Calculated properties

Formula, Symmetry, System, Method, Remark, Result, lab value
Si5CGe4(11-20) surface, R3m, 3.8 Å slab, PBEsol, -, nearest-neighbor distance averaged over all atoms 2.200 Å; extent of the slab's atomic coordinates along the surface normal 2.746 Å; shortest interatomic contact 1.827 Å, -
GeBi2Te4, R-3m, -, LDA, -, computed VBM–CBM gap 0.48 eV, band gap = 0.23 eV
MgH2O2, -, "Li substituting for Mg in a sheet, 1 in 7", PBEsol, -, work function 4.37 eV, -
γ′-AlNi3, Pm-3m, -, PBE, -, density of states within about 0.4 eV of the Fermi energy 0.862 states/eV per atom; electron spin polarization in an energy window around E_F -31.64 %; shear modulus (VRH average) 85.79 GPa; Hill-averaged Young's modulus 222.2 GPa; largest atomic spin magnetic moment 0.259 μB; ΔE_mix vs. Fm-3m Ni and Fm-3m Al -435.1 meV per atom, "shear modulus = 77 GPa (γ', polycrystalline average), Young's modulus = 203.1 GPa (L1_2), ordered moment = 0.075 μB (cubic Cu3Au type (L1_2), for Ni, magnetisation)"
CrTaO4 (chromium tantalate), Cmmm, -, PBEsol, -, density of states within about 0.4 eV of the Fermi energy 0.137 states/eV per atom; electron spin polarization in an energy window around E_F 83.00 %; largest atomic spin magnetic moment 2.742 μB, -
1T-platinum diselenide, -, "free-standing 2D crystal, 1 ML", PBE+D3(BJ), -, ionization energy 5.65 eV, -
WMoSe4, C2/m, "sheet, 2 layers", PBE+D3(BJ), -, cleavage energy E_cl 0.59 J/m², -
GaSc2InO6, R3, -, HSE06, doubtful: it includes the strain energy of another functional's geometry, ΔE_mix vs. R3 GaIn3O6 and R3 GaSc3O6 9.069 meV per atom, -
LiCuAl10O16, P2/m, "Zn substituting for Al (site 4 of 5), 1 in 10", PBE+D3(BJ), -, computed largest E_g near the Fermi energy 2.399 eV; computed E_gap (HOMO-LUMO) 0.328 eV, -
RbAuO2(100) surface, Cmcm, 7.1 Å slab, PBEsol, -, electron affinity 2.94 eV, -
SnSi4C3Ge2, P3m1, -, optB88-vdW, -, density of states within about 0.4 eV of the Fermi energy 0.122 states/eV per atom, -
PbFCl-type samarium oxychloride, -, "neutral oxygen monovacancy, 24-atom cell, μ_i = μ_i(pure element)", MACE-MPA-0 (machine-learned potential), -, energy of formation 6.76 eV, -
Ge2HfSiN4O2, P1, -, PBE, doubtful: the cell and its end members may not have kept one structure, ΔE_mix vs. Cm GeSiN2O and Cm GeHfN2O 24.43 meV per atom, -
ZnSiN2 (zinc silicon nitride), R-3m, "(11-20)-oriented surface, 7.1 Å slab", PET-OMat-S (machine-learned potential), -, E_surf 1.97 J/m², -
WSeTe, -, "neutral selenium monovacancy in a sheet, 36 atoms/cell", revPBE, doubtful, electron affinity 4.06 eV, -
FeCo2Pt3(010) surface, C2/m, 3.8 Å slab, PBE, -, nearest-neighbor distance averaged over all atoms 2.509 Å; extent of the slab's atomic coordinates along the surface normal 1.903 Å; shortest interatomic contact 2.450 Å, -